## orthorhombic ordered Cd0.6Hg0.4S0.8Te0.2 (Imm2, no. 44)
LDA results
shear modulus (Hill average): 15.46 GPa
Young's modulus (Hill average): 42.70 GPa
Poisson's ratio (Hill average): 0.381
longitudinal speed of sound in a polycrystal: 3.576 km/s
transverse speed of sound in a polycrystal: 1.567 km/s
elastic Debye temperature: 177.3 K

## NaTlS2 (R3m)
PET-MAD-S 1.6 (machine-learned potential) results
energy of formation: -0.69 eV/atom

## monoclinic InGaAlSb3 (Cc, no. 9)
HSE06 results
volume: 31.0 Å³/atom

## rhombohedral Rb3AuC4N4 (R3c, no. 161)
r2SCAN+SOC results
mean electron mass: 2.28 m_e

## InGa3Sb4 (R3m)
PET-MAD-S 1.6 (machine-learned potential) results
energy of formation: -0.22 eV/atom

## trigonal CV2 (P-3m1, no. 164)
mBEEF results
density of states within about 0.2 eV of the Fermi level: 0.431 states/eV per atom
mean Fermi velocity: 2.401 10⁵ m/s

## RbCdSbBr3Cl3 (P1)
r2SCAN results
density: 3.477 g/cm³
mean distance to the nearest neighbour: 2.762 Å
lattice constant a: 7.029 Å
lattice constant b: 7.063 Å
lattice constant c: 7.364 Å
mean distance from Cl to its 2 nearest neighbours: 2.663 Å

## xenotime-type lutetium phosphate
PBEsol results
elastic constant C44: 81.56 GPa
Poisson's ratio (Hill average): 0.301
longitudinal speed of sound in a polycrystal: 6.231 km/s
transverse speed of sound in a polycrystal: 3.326 km/s
elastic Debye temperature: 490.7 K
observed: C44 = 84.6 GPa (Brillouin scattering), Poisson's ratio = 0.31 (Hill average of elastic constants measured by Brillouin scattering), longitudinal speed of sound = 6.4 km/s (as a Hill average, from the elastic constants), transverse speed of sound = 3.351 km/s (single crystal, Hill average of earlier measured single-crystal elastic constants), Debye temperature = 495.1 K (single crystal, from elastic constants)

## hexagonal Au5Ag (P-62m, no. 189), applied [0001]–[11-20] shear of +0.75%
r2SCAN results
lowest optical phonon at the zone centre (negative if imaginary): 41.31 cm⁻¹

## monoclinic Gd3RbNa2S6 (C2/m, no. 12)
HSE06 results
lowest optical phonon at the zone centre (negative if imaginary): 73.90 cm⁻¹

## orthorhombic BaMo2O4 (Imma, no. 74)
rSCAN results
theoretical band gap: 1.30 eV

## monoclinic YSc2In2N5 (Cm, no. 8)
r2SCAN+D3(BJ) results
theoretical band gap: 1.61 eV

## cubic MnCu4In (F-43m, no. 216), +3% [110] uniaxial strain
LDA results
density of states within about 0.2 eV of the Fermi level: 0.311 states/eV per atom
spin polarisation near the Fermi level: 33.95 %
largest spin moment on one atom: 3.712 μB
observed: unstrained MnCu4In (P63mc): ordered moment = 4.5 μB (for Mn, at 22 K, by neutron diffraction)

## rhombohedral GaAl2B2Sb5 (R3m, no. 160), -1% [0001] uniaxial strain
r2SCAN results
volume: 24.6 Å³/atom

## trigonal Sr3Ag2Zn2P4 (P-3m1, no. 164)
r2SCAN results
bulk modulus: 64 GPa

## thortveitite-type In2Ge2O7 (C2/m)
evGW0@r2SCAN results
theoretical band gap: 4.40 eV
observed: band gap = 4.43 eV

## trigonal Ta4V2C3 (P3m1, no. 156)
r2SCAN results
resistivity from phonons at 300 K (in the basal plane): 25.09 μΩ cm
resistivity from phonons at 300 K (along c): 24.23 μΩ cm
electron-phonon coupling constant λ: 0.204
electrons' mean free path at 300 K: 12.21 nm

## orthorhombic V2Cu3Pd3 (C222, no. 21)
MACE-MPA-0 (machine-learned potential) results
remark: not the ground state
volume: 13.7 Å³/atom

## monoclinic Pb3ZnSeTe3 (Pm, no. 6)
BEEF-vdW results
energy of formation: -0.38 eV/atom

## hexagonal Zr4GaC2P (P-6m2, no. 187)
PBEsol results
density of states within about 0.2 eV of the Fermi level: 0.426 states/eV per atom
shear modulus (Hill average): 98.12 GPa
Young's modulus (Hill average): 242.8 GPa
elastic constant C11: 278.4 GPa
elastic constant C12: 87.53 GPa
elastic constant C13: 98.80 GPa

## Yb6NbO12 (R-3)
r2SCAN results
remark: without LO-TO splitting
top optical phonon: 749 cm-1

## Mn2As5P3 (P1)
r2SCAN results
remark: doubtful: the gap is so narrow that the bands may be inverted
hole mass (harmonic mean over directions): 1.271 m_e

## rhombohedral dimolybdenum nitride (Mo2N) (R-3m, no. 166)
PBEsol results
resistivity times mean free path, ρλ (in the basal plane): 8.615 10⁻¹⁶ Ω m²
resistivity times mean free path, ρλ (along c): 12.21 10⁻¹⁶ Ω m²

## Cd2HgZn2Te5 (R3m)
GAM results
energy of formation: -0.28 eV/atom

## Mg2Cd3Se3Te2 (R3m), -3.6% uniaxial strain along [0001]
PBEsol+D3(BJ) results
theoretical smallest direct gap: 0.532 eV

## orthorhombic Ni5Sn (Cmmm, no. 65)
HSE06 results
remark: doubtful
volume: 12.5 Å³/atom

## monoclinic ordered Cs0.5Rb0.5HS (Pm, no. 6), +1.5% (100) biaxial strain
HISS results
theoretical smallest direct gap: 4.658 eV
energy relative to the unstrained cell: 0.805 meV/atom
mean in-plane stress, positive in tension: 0.291 GPa

## rhombohedral Sr3Sc4O9 (R-3, no. 148)
M06-SX results
theoretical smallest direct gap: 5.404 eV

## rhombohedral ordered In0.2Ga0.8P0.2As0.8 (R3m, no. 160), +0.75% (0001) biaxial strain
PBEsol results
volume: 23.5 Å³/atom

## Ir2CuZn3 (Cmmm)
PBEsol results
remark: without LO-TO splitting
top optical phonon: 258 cm-1

## Li2NaAuO (P4/mmm)
SevenNet-l3i5+D3(BJ) (machine-learned potential) results
remark: without LO-TO splitting
top optical phonon: 517 cm-1

## TiSe2 (P63mc), -1.6% biaxial strain in the (0001) plane
HSE06+D3(BJ) results
remark: without LO-TO splitting
top optical phonon: 364 cm-1